First-principles data

With r2SCAN, we obtain for trigonal U<sub>2</sub>AsN<sub>2</sub> in No. 164 a maximum on-site magnetic moment of 1.31 Bohr magnetons, a spontaneous magnetization of 0.40 T, an absolute DOS spin polarization at E<sub>F</sub> of 100 % and a magnetic energy difference ΔE = E<sub>other</sub> − E<sub>FM</sub> (lowest-energy other order) of 18.6 meV per magnetic atom. When U2AsN2 (P-3m1) is measured, the ordered moment is 1.6 μB (for U, at 4 K, by neutron diffraction).